First-principles data

1. LiO (space group P-62m): rSCAN V/N 8 A^3/atom; vs observed: LiO (P63/mmc): volume = 8.47 Å³/atom (diffraction)
2. 2H-Ag, +1% isotropic strain within the (11-20) plane: DFT (r2SCAN) V/N 17 A^3/atom; vs observed: unstrained Ag (P63/mmc): volume = 17.81 Å³/atom (diffraction)
3. Mg3Cd2O5 (space group Immm): DFT (r2SCAN) V/N 11 A^3/atom
4. ZnGa2SnAs4 (space group I-42m): hybrid DFT (HSE06) V/N 24 A^3/atom
5. monoclinic Al2S2Se (space group Cc, No. 9): PET-OMat-S (machine-learned potential) V/N 24 A^3/atom
6. tetragonal BaTeSe2 (space group P4mm, No. 99), -2% isotropic strain within the (001) plane: WC V/N 30 A^3/atom
7. Lu2Pt2Al (space group Immm): DFT (r2SCAN) V/N 20 A^3/atom
8. gamma-TiCu, -2.4% isotropic strain within the (100) plane: GAM V/N 15 A^3/atom; vs observed: unstrained TiCu (P4/nmm): volume = 14.22 Å³/atom (diffraction)
9. tetragonal LiTi2As3 (space group P-4m2, No. 115): hybrid DFT (HSE06) V/N 16 A^3/atom
10. orthorhombic Ca4NPTe (space group Cmcm, No. 63): DFT (PBEsol) V/N 23 A^3/atom
11. zinc-blende BeTe: GFN1-xTB (tight binding) V/N 21 A^3/atom
12. triclinic Ru3As7P5 (space group P1, No. 1): SevenNet-l3i5 (machine-learned potential) V/N 18 A^3/atom
13. tetragonal Ta4Nb4NiPd3 (space group I4mm, No. 107), external pressure of 6 GPa: PET-OMAD-S (machine-learned potential) V/N 16 A^3/atom
14. Bi-I: DFT (LDA) V/N 34 A^3/atom; vs observed: volume = 34.99 Å³/atom (4 K, diffraction)
15. tetragonal MgTlAs (space group P4/nmm, No. 129): DFT (PBEsol) V/N 24 A^3/atom
16. rhombohedral Sc2Ru3Pt (space group R-3m, No. 166): DFT (r2SCAN) V/N 16 A^3/atom